Computed values

Formula & Symmetry & Case & Method & Remark & Result & experiment \\
\hline
Ba2InSbO6 & Fm-3m & (311) surface & DFT (r2SCAN) & may be polar & E_surf 1.35 J/m2 & - \\
Ca2Ir2Si & C2/c & compare: elements & DFT (PBEsol) & - & PBEsol equilibrium volume 19.83 Å^3/atom; PBEsol formation energy -0.708 eV/atom & volume = 20.21 Å³/atom (diffraction) \\